## MnAl2O4 spinel
HSEsol results
theoretical minimum vertical gap between the valence and conduction bands: 4.60 eV

## alpha-NbO2
LAK results
V/N: 12.1 Å³/atom
experimental value: volume = 11.59 Å³/atom (diffraction)

## NaNO2 [Imm2]
HSE06+D3 results
enthalpy of formation: -0.92 eV atom⁻¹
experimental value: formation enthalpy = -359.4 kJ/mol, or -0.9312 eV/atom (298 K)

## Ta [Im-3m]
PBE0 results
lattice constant a: 3.310 Å
experimental value: a = 3.297 Å (polycrystal, arc melted)

## spinel ZnFe2O4 [Fd-3m]
r2SCAN results
V/N: 10.7 Å³/atom
experimental value: volume = 10.74 Å³/atom (diffraction)

## CsTmZnTe3 [Cmcm], on the r2SCAN+rVV10 structure
r2SCAN0 results
remark: 4f levels left out
theoretical electronic band gap: 2.98 eV

## zinc-blende InP [F-43m]
MS2 results
remark: without LO-TO splitting
highest Γ-point phonon frequency: 299 cm-1
experimental value: highest zone-centre phonon = 308.2 cm⁻¹ (zincblende, 4.2 K, quoted from earlier work)

## K2AgIn3Se6 [C2/c]
optB88-vdW results
theoretical electronic band gap: 0.99 eV

## Li3N [P6/mmm], on the r2SCAN structure
HSE06 results
theoretical electronic band gap: 2.00 eV
experimental value: band gap = 2.2 eV (300 K)

## gamma-CsPbI3 [Pnma]
revTPSS results
theoretical minimum vertical gap between the valence and conduction bands: 1.87 eV

## wurtzite AlN [P63mc]
BLYP results
effective isotropic shear modulus μ: 128 GPa
polycrystalline Young's modulus E: 312 GPa
Poisson coefficient ν in the isotropic approximation: 0.220
elastic stiffness constant C11: 376 GPa
elastic stiffness constant C12: 114 GPa
elastic stiffness constant C13: 82.8 GPa
experimental value: shear modulus = 128 GPa (isotropic average), Young's modulus = 350 GPa (hexagonal, ceramic), Poisson's ratio = 0.24 (ceramic, substrate material), C11 = 411 GPa (wurtzite, single crystal, Brillouin scattering), C12 = 148.5 GPa (single crystal, ultrasonic pulse-echo), C13 = 98.9 GPa (single crystal, 300 K)

## Fe2VSn [Fm-3m]
BEEF-vdW results
local spin moment on Fe: 1.71 Bohr magnetons
local spin moment on V: 0.00 Bohr magnetons

## B1 SrSe
rev-vdW-DF2 results
elastic stiffness constant C33: 106 GPa
elastic stiffness constant C44: 21.3 GPa
elastic stiffness constant C66: 21.3 GPa

## alpha-BiTaO4
LDA results
lattice constant a: 5.596 Å
cell length b: 11.638 Å
c-axis lattice parameter: 4.921 Å
experimental value: a = 5.638, b = 11.773, c = 4.961 Å (diffraction, on the paper's own axes)

## AgInTe2 [I-42d]
PBE results
V/N: 35.1 Å³/atom
experimental value: volume = 33.02 Å³/atom (diffraction)

## magnesite (MgCO3) [R-3c]
PBEsol results
elastic stiffness constant C33: 147 GPa
elastic stiffness constant C44: 54.6 GPa
elastic stiffness constant C66: 88.6 GPa
experimental value: C33 = 156 GPa (magnesite, 298 K), C44 = 54.8 GPa (magnesite), C66 = 93 GPa (Brillouin scattering)